Simulation summary

Compound	Symmetry	System	Functional	Result	observed
Sb2Te2S	R-3m, #166	-	r²SCAN+D4	magnetic moment 0.00 μB per atom	-
Ba2Fe2O3S2	R-3c, #167	-	r2SCAN meta-GGA	formation energy -2.05 eV per atom	-
Ta2W5Ni2	I4/mmm, #139	-	r2SCAN meta-GGA	bulk modulus 278 GPa	-
Ac2FeAlO6	Cmmm	-	r²SCAN+U	magnetic moment 0.00 μB per atom	-
VCo3	P6_3/mmc, #194	-	r2SCAN meta-GGA	magnetic moment 0.47 μB per atom	-
CaRe2O6	C2/m	no spin	r2SCAN meta-GGA	density 7.46 g/cm³; cohesive energy 5.90 eV/atom; states at Fermi level 0.18 per eV per atom	-
Cu4TiSe4	P-43m	-	GGA-PBE	density 5.65 g/cm³; energy above competing phases 7 meV/atom; cohesive energy 3.80 eV/atom	-
OH2Br2Cl	P1	-	optB86b-vdW	density 2.91 g/cm³; energy above competing phases 41 meV/atom	-
LiBO2	Pna21	-	HSE06 hybrid DFT	calculated band gap 10.07 eV	LiBO2 (P21/c): optical gap 7.56 eV (vacuum-UV transmission cutoff)
Li3MnFe2F12	Imm2	-	r²SCAN+U	density 3.54 g/cm³; energy above competing phases 9 meV/atom	-
RbScTiO4	P2_1/m, #11	-	r²SCAN+rVV10, from the elastic constants	longitudinal sound speed of a polycrystal 5.97 km/s; shear sound speed of a polycrystal 3.23 km/s; Debye temperature from the elastic constants 376 K	-
HfMnSi	Pnma, #62	-	r2SCAN meta-GGA	largest atomic moment 3.05 μB; magnetisation 0.00 T; size of the spin polarisation at Fermi level 0.0 %; lead of parallel spins over the best other order -64 meV per magnetic atom	-